Simulation summary

formula & space group & system & experimental value & functional & remark & result \\
\hline
CuNiRh$_{4}$ & P3m1, no. 156 & - & - & DFT (r2SCAN) & - & density of states within about 0.2 eV of the Fermi energy 1.071 states/eV per atom; spin polarisation in the vicinity of the Fermi level -18.03 %; highest spin magnetic moment among all atomic sites 1.015 Bohr magnetons \\
NbMoN2 & P-6m2 & - & - & optB88-vdW & - & volume per atom 10.7 Å^3/atom \\
AuScCd & P-62m, no. 189 & - & - & hybrid DFT (HSE06) & - & calculated bandgap energy 0.00 eV \\
Li$_{4}$Rb$_{3}$KTe$_{4}$ & I4mm, no. 107 & - & - & N12 & - & average electron effective mass 0.23 m_e \\
N & P21 & at 4 GPa & N2 (solid, Pa-3) at ambient pressure: density 1.026 g/cm³ (solid at low temperature) & r2SCAN+D3(BJ) & - & unit-cell edge length a 3.110 Å; length of lattice vector b 5.949 Å; unit cell dimension c 3.448 Å; ρ 1.637 g/cc; shortest bond length from N to its first coordination sphere 1.105 Å; largest N–ligand distance in the first coordination shell 1.105 Å \\
triclinic Rb₂TeSeS₄ & P1 & - & - & mTASK & doubtful & average electron effective mass 0.98 m_e \\
Cu$_{2}$AuNi$_{3}$ & P6/mmm, no. 191 & - & - & DFT (r2SCAN) & - & formation enthalpy 0.31 eV/atom \\
CoZrSi & Pnma, no. 62 & +2.4% biaxial strain in the (010) plane & - & SevenNet-0 (machine-learned potential) & - & strain energy per atom 8.748 meV/atom; average in-plane stress (σ$_{xx}$ + σ$_{yy}$)/2 (tensile > 0) 3.801 GPa \\
CoAlNb & P6$_{3}$/mmc, no. 194 & - & - & DFT-LDA & - & density of states within about 0.2 eV of the Fermi energy 0.503 states/eV per atom \\
Al$_{2}$BiLaO$_{6}$ & P-3m1, no. 164 & - & - & DFT (PBEsol) & - & photon energy at which the absorption coefficient reaches 10 μm⁻¹ 3.767 eV; power reflection coefficient at 589 nm 16.28 %; index of refraction at 589 nm 2.353; optical extinction coefficient at a wavelength of 589 nm 0.000; index of refraction at 193 nm 2.296; optical extinction coefficient at a wavelength of 193 nm 0.934 \\
Li5AgO4 & C2/m & - & - & TM & doubtful: it includes the strain energy of another functional's geometry & formation enthalpy -1.53 eV/atom \\
trigonal PrAg₃Sb₂ & P3̄m1, No. 164 & - & - & PBEsol+SOC & - & density of states within about 0.2 eV of the Fermi energy 1.287 states/eV per atom; highest spin magnetic moment among all atomic sites 1.965 Bohr magnetons; maximum on-site orbital magnetic moment (absolute value) 2.002 Bohr magnetons \\
Tl$_{2}$PtF$_{6}$ & P-3m1, no. 164 & -1.5% uniaxial strain along [1-100] & - & r2SCANh & - & calculated minimum direct band gap 3.584 eV; median ħω of optical transitions 8.195 eV \\
TiBr$_{2}$Cl & Amm2, no. 38 & +1% biaxial strain in the (100) plane & - & PBEsol+DMFT & - & calculated bandgap energy 0.00 eV \\
GaAl$_{3}$Fe$_{2}$ & Fd-3m, no. 227 & - & - & DFT (r2SCAN) & - & calculated bandgap energy 0.00 eV \\
V$_{2}$W$_{2}$S$_{5}$Te$_{3}$ & Pm, no. 6 & - & - & r2SCAN+D3(BJ) & - & formation enthalpy -0.69 eV/atom \\
ScGe$_{2}$SbTe$_{5}$ & P3m1, no. 156 & at 1 GPa & - & TASK & - & calculated bandgap energy 0.31 eV \\
Ru$_{2}$Co$_{7}$Y$_{3}$ & R-3m, no. 166 & - & - & hybrid DFT (HSE06) & - & density of states within about 0.4 eV of the Fermi energy 0.366 states/eV per atom; spin polarisation in the vicinity of the Fermi level -9.40 %; highest spin magnetic moment among all atomic sites 2.169 Bohr magnetons \\
Cr$_{2}$Mg$_{2}$O$_{7}$ & C2/m, no. 12 & spins up-up-down & - & hybrid DFT (HSE06) & - & calculated bandgap energy 1.98 eV \\
AgC2N3 & Pnma & -2.4% biaxial strain in the (100) plane & - & DFT (PBEsol) & - & reciprocal of the direction-averaged inverse hole effective mass 1.143 m_e; strain energy per atom 1.263 meV/atom; average in-plane stress (σ$_{xx}$ + σ$_{yy}$)/2 (tensile > 0) -0.339 GPa \\
Ba2CdOsO6 & Fm-3m & - & - & DFT (r2SCAN) & - & density of states within about 0.2 eV of the Fermi energy 0.514 states/eV per atom; spin polarisation in the vicinity of the Fermi level 100 %; G$_{Hill}$ 53.51 GPa; VRH Young's modulus 141.7 GPa; C$_{11}$ 209.8 GPa; C$_{12}$ 96.16 GPa \\
Au$_{3}$AgNi$_{2}$Cr$_{2}$ & Fmmm, no. 69 & - & - & DFT (PBEsol) & - & volume per atom 14.5 Å^3/atom \\
Mg$_{3}$Tm & Pm-3m, no. 221 & - & - & DFT (PBEsol) & - & formation enthalpy -0.03 eV/atom \\
gurimite (V$_{2}$Ba$_{3}$O$_{8}$) & - & - & optical gap 3.57 eV (powder, diffuse reflectance edge) & hybrid DFT (HSE06) & - & calculated bandgap energy 5.46 eV \\
Ni$_{5}$Al & Cmmm, no. 65 & - & - & PBEsol+DMFT & - & largest paramagnetic-state d-shell local moment at long times 0.186 Bohr magnetons; maximum equal-time d-shell moment 1.018 Bohr magnetons; QP mass enhancement 1.809 \\
PtCs$_{4}$O$_{4}$ & C2/m, no. 12 & +3% biaxial strain in the (001) plane, other dimensions held & - & OFR2 & - & calculated bandgap energy 0.00 eV \\
RuPt & P4/mmm & +1.12% shear strain between [001] and [100] & - & PET-OMAD-S (machine-learned potential) & - & softest optical mode frequency at q = 0 (negative if unstable) 161.8 cm⁻¹ \\
Sr4Hf4O11 & Amm2 & - & - & MACE-MPA-0 (machine-learned potential) & - & volume per atom 14.7 Å^3/atom \\
cubic GaMn$_{3}$ & Fm-3m, no. 225 & - & - & HISS & doubtful & volume per atom 16.5 Å^3/atom \\
Al$_{3}$Ag$_{4}$ & I4mm, no. 107 & +2.4% biaxial strain in the (001) plane & - & revTPSS & - & calculated bandgap energy 0.00 eV \\
Al$_{4}$CuPt$_{2}$ & R-3m, no. 166 & - & - & LAK & - & density of states within about 0.2 eV of the Fermi energy 0.298 states/eV per atom \\
Cu$_{3}$Ag$_{5}$ & Amm2, no. 38 & +1.6% uniaxial strain along [010] & - & DFT (r2SCAN) & - & unit-cell edge length a 2.868 Å; length of lattice vector b 5.865 Å; unit cell dimension c 14.47 Å; ρ 9.961 g/cc; average nearest-neighbor distance ⟨d$_{NN}$⟩ 2.622 Å; shortest bond length from Ag to its first coordination sphere 2.645 Å \\